Calculated properties

DFT-r2SCAN predicts that K3SnOF5 (P21) has a ρ of 3.31 g/cm3, a decomposition energy (negative if stable) of 64 meV/atom and an E$_{coh}$ of 4.05 eV/atom. r2SCAN+U gives SmCu₃Fe₄O₁₂ (Im3̄) a mean atomic volume of 10.1 Å³/atom. Experiment gives it a volume of 10.03 Å³/atom (100 K, diffraction).